DFT results

PNbSe4 (space group Cmmm) / DFT-PBE / computed band gap: 0.00 eV
Zn4Se2STe (space group Pm), +1.5% biaxial strain in (010), no Poisson relaxation / HSE06@PBE / computed band gap: 1.53 eV
IrCo3GeSi3 (space group Pm), using the IrPt3GeSi3 cell parameters / DFT-r2SCAN / computed band gap: 0.00 eV
O3-sodium chromium oxide, uniaxial strain ∥ [1-100]: -2% / DFT-PBE (remark: not the ground state) / computed band gap: 1.27 eV
B2AsSb (space group R3m) / HSEsol / computed band gap: 1.24 eV
Hf3ZrO8 (space group Pmm2), external pressure of 2 GPa / HSE06@PBE / computed band gap: 6.39 eV
BaSrTi2O6 (BST 50/50) (space group Fm-3m) / B3LYP / computed band gap: 3.62 eV; vs experiment: Ba0.5Sr0.5TiO3 (alloy, Pm-3m): optical gap 3.96 eV (film)
Pt2AgZn (space group Pmmm), -2% (100) biaxial strain / DFT-r2SCAN / computed band gap: 0.00 eV
graphite (carbon) (space group P6_3/mmc), -0.5% (0001) biaxial strain / r2SCAN+rVV10 / computed band gap: 0.00 eV; vs experiment: unstrained C (graphite, P63/mmc): band gap 0.0 eV (0 K)
VTaAs2Br2, sheet, biaxial strain ε_∥ = +1% / DFT (LDA) / computed band gap: 0.00 eV
ScGaAl2O6 (space group P-3m1), using the ScInAl2O6 cell parameters / DFT-r2SCAN / computed band gap: 3.51 eV
K2NaCl3 (space group P-3m1), +2.4% biaxial strain in (0001), no Poisson relaxation / GW (G₀W₀@PBE) / computed band gap: 7.71 eV
Ga4Al2P3Sb3 (space group P-4m2) / GW (G₀W₀@PBE) / computed band gap: 0.85 eV
YSn3 (space group Pm-3m) / LDA (VWN) / computed band gap: 0.00 eV
GaAlO3 (space group R3c), uniaxial strain ∥ [0001]: +1.6% / PBE+D3 / computed band gap: 3.81 eV; vs experiment: GaAlO3 (alloy, R-3c): band gap 6.45 eV (film, XPS energy-loss onset)
MoWB2 (space group I4_1md) / LAK / computed band gap: 0.00 eV